r2SCAN+rVV10 gives Cs2Ag2Cd [R-3m] a cadmium electric field gradient (V$_{zz}$) of 17.3 ×10²¹ V/m² and a η$_Q$(Cd) of 0.00.
r2SCAN+SOC predicts that FeNiAl2 [P4/mmm] has a local orbital moment on Fe for spin quantisation along the c axis of 0.035 μB and a Fe orbital magnetic moment (spin quantization axis along a) of 0.037 μB.
r2SCAN gives BaGaSr$_2$ [No. 123] a strontium electric field gradient (V$_{zz}$) of 0.53 ×10²¹ V/m² and a η$_Q$(Sr) of 0.00.
r2SCAN+SOC predicts that Co$_6$Sc$_5$Zr [No. 65] has a local orbital moment on Zr for spin quantisation along the c axis of -0.012 μB and an orbital magnetic moment of zirconium with spins along the b axis of -0.011 μB.
a learned potential gives glassy silicon-antimony-selenium-sulfur (17 at.% Si, 18 at.% Sb, 33.1 at.% Se and 31.9 at.% S) (remark: the network and its density may be an artifact of the potential) a mean coordination number of 2.554.
r2SCAN gives PtZn$_5$Zr$_6$ [No. 71] a platinum electric field gradient (V$_{zz}$) of 2.36 ×10²¹ V/m² and a η$_Q$(Pt) of 0.07.
Experiment gives CsVO3 (Pbcm) a band gap of 3.1 eV (powder, 295 K, diffuse reflectance). G0W0 from PBE predicts that CsVO3 [Pbcm] (on the r2SCAN structure) has a calculated bandgap of 5.42 eV.
r2SCAN gives iridium-193 Mössbauer spectra of BIrMgPt [No. 38] a ΔE$_Q$(Ir) of 2.39 mm/s, an iridium electric field gradient (V$_{zz}$) of 14.5 ×10²¹ V/m² and a η$_Q$(Ir) of 0.66.
HSE06+SOC gives S$_3$Sb$_3$Se [No. 2] a thermopower of the undoped material at 600 K assuming DOS-proportional scattering of -9 μV K⁻¹.
r2SCAN predicts that Ca3Fe2N4 [Imm2] has a √⟨u_a²⟩ of Ca at 298 K of 0.084 Å, a Ca rms displacement from equilibrium along b, ⟨u_b²⟩^(1/2), at 298 K of 0.087 Å, an rms displacement of Ca along c at 298 K of 0.123 Å, a √⟨u_a²⟩ of Fe at 298 K of 0.096 Å, a Fe rms displacement from equilibrium along b, ⟨u_b²⟩^(1/2), at 298 K of 0.073 Å and an rms displacement of Fe along c at 298 K of 0.080 Å.
r2SCAN+rVV10 gives Pnma Fe3C(110) on Pn-3m SiC2N4(111) (remark: this method failed a lab check: work of separation) an ideal work of separation (W$_{sep}$) of 0.82 J m-2.
r2SCAN predicts that the 197Au Mössbauer spectrum of La3Cu3Au2 [Cmcm] has a ΔE$_Q$(Au) of 3.16 mm/s, a gold electric field gradient (V$_{zz}$) of 29.7 ×10²¹ V/m² and a η$_Q$(Au) of 0.15.
r2SCAN+rVV10 predicts that CaSe$_4$Sn$_3$ [No. 65] has a η$_Q$(Ca) of 0.07.
r2SCAN gives CaHfO$_3$ [No. 74] a polaronic hole mass of 3.0 m_0.
r2SCAN+SOC gives Ni15PtAl4 [P4/mmm] a MAE/V of -2.77 MJ/m³ and a magnetic anisotropy ΔE of -0.24 meV per magnetic atom.
r2SCAN+SOC gives FeRh$_2$Sb [No. 139] a MAE/V of 0.0077 MJ/m³ and a magnetic anisotropy ΔE of 0.0029 meV per magnetic atom.
r2SCAN+rVV10 shifted to the HSE06 gap gives C$_{12}$H$_9$Br$_3$N$_2$Zn [No. 2] an Abbe coefficient of 6.2.
r2SCAN+SOC predicts that holes in hexagonal GeSb$_2$Te$_4$ (remark: The undoped crystal's own electrons and holes change the coefficient by 10 μV/K or more up to 10¹⁸ per cm³ at 300 K, up to 10¹⁹ at 600 K and up to 10²⁰ at 900 K, and the second set's often at heavier doping and lower temperature too. Those values hang on the gap, and on giving electrons and holes the same relaxation time. r2SCAN usually makes a gap too narrow. HSE06 gives these bands a gap of 0.21 eV) has a (PF/τ)_max (900 K) of 74 ×10¹⁰ W/(m K² s).
r2SCAN with HSE06 band edges predicts that a $\mathrm{C_{Zr}}$ center in HfO$_4$Zr [No. 65] (in the growth that favours it most) has an E$_f$(q = +4, E$_F$ = E$_{VBM}$) of -0.93 eV, an E$_f$(q = +3, E$_F$ = E$_{VBM}$) of 0.15 eV, an E$_f$(q = +1, E$_F$ = E$_{VBM}$) of 1.57 eV, an E$_f$(q = 0, E$_F$ = E$_{VBM}$) of 2.51 eV, an E$_f$(q = -1, E$_F$ = E$_{VBM}$) of 7.78 eV and an E$_f$(q = -2, E$_F$ = E$_{VBM}$) of 11.28 eV.
r2SCAN+SOC predicts that FeRh$_3$Ti$_8$ [No. 123] has a local orbital moment on Fe for spin quantisation along the c axis of 0.020 μB and a Fe orbital magnetic moment (spin quantization axis along a) of 0.019 μB.
r2SCAN+SOC predicts that holes in PdSe$_3$Si [No. 12] (remark: The undoped crystal's own electrons and holes change the coefficient by 10 μV/K or more up to 10¹⁸ per cm³ at 900 K, and the second set's often at heavier doping and lower temperature too. Those values hang on the gap, and on giving electrons and holes the same relaxation time. r2SCAN usually makes a gap too narrow) has a (PF/τ)_max (300 K) of 16 ×10¹⁰ W/(m K² s).
r2SCAN+U gives Mn2Fe(PO4)3 [C2/c] (at 300 K) a phonon frequency below which 50% of the heat is carried of 68 cm^-1.
r2SCAN+rVV10 predicts that a film of Cu$_3$NbS$_4$(100) [P-43m] on BaTiO$_3$(100) [Amm2] has an ideal work of separation (W$_{sep}$) of 0.75 J m-2 and an interface dipole potential step ΔV of 0.21 eV.
r2SCAN+rVV10 predicts that Ba$_5$Bi$_2$P [No. 62] has a volume of 41.0 Å^3/atom.
HSE06+SOC predicts that n-type carriers in GeTeZr [No. 129] has a 300 K Seebeck coefficient when doped to 1e+18 carriers per cubic centimeter of 1 μV K⁻¹, a 300 K Seebeck coefficient when doped to 1e+19 carriers per cubic centimeter of 1 μV K⁻¹ and a 300 K Seebeck coefficient when doped to 1e+20 carriers per cubic centimeter of 1 μV K⁻¹.
r2SCAN+rVV10 with HSE06 band edges gives a $\mathrm{Mn_{Ag}}$ center in AgAuCl$_4$ [No. 15] (in equilibrium with the phases into which the crystal would decompose) an E$_f$(q = +1, E$_F$ = E$_{VBM}$) of -0.35 eV and an E$_f$(q = 0, E$_F$ = E$_{VBM}$) of 1.21 eV.
r2SCAN predicts that iridium-193 Mössbauer spectra of AcCoIrO$_6$ [No. 149] has a ΔE$_Q$(Ir) of 1.64 mm/s, an iridium electric field gradient (V$_{zz}$) of 10.6 ×10²¹ V/m² and a η$_Q$(Ir) of 0.00.
r2SCAN+U predicts that EuO$_8$Tc$_2$ [No. 164] has a Curie point T$_c$ of 2.4 K, a MFA critical temperature T$_c$ of 3.1 K, a Curie–Weiss temperature of 3.1 K, a total magnon bandwidth W$_{mag}$ of 0.33 meV, a spin-wave stiffness coefficient of 1.4 meV Å² and an exchange stiffness coefficient of 0.02 pJ/m.
r2SCAN predicts that Ba$_2$IrPtSn$_4$ [No. 38] has an iridium electric field gradient (V$_{zz}$) of -10.5 ×10²¹ V/m², a η$_Q$(Ir) of 0.84, an unsigned quadrupole coupling constant (QCC) of Ir of 207 MHz, a highest zero-field quadrupole resonance frequency of the Ir nuclei of 115 MHz, a platinum electric field gradient (V$_{zz}$) of 8.51 ×10²¹ V/m² and a η$_Q$(Pt) of 0.99.
r2SCAN predicts that BaSi$_2$ [No. 212] has a single-axis rms displacement u$_{rms}$ (Ba, 298 K) of 0.100 Å and a single-axis rms displacement u$_{rms}$ (Si, 298 K) of 0.089 Å.
r2SCAN with HSE06 band edges gives a $\mathrm{Sb_{Ge}}$ center in tetragonal garnet CaGeO$_3$ (site 8d at 0 0 0.5, in the growth that favours it most) an E$_f$(q = +1, E$_F$ = E$_{VBM}$) of -2.61 eV and an E$_f$(q = -1, E$_F$ = E$_{VBM}$) of 5.16 eV.
HSE06+D3 predicts that AuLaSb$_2$ [No. 129] has a Debye temperature (Θ$_D$) of 246 K.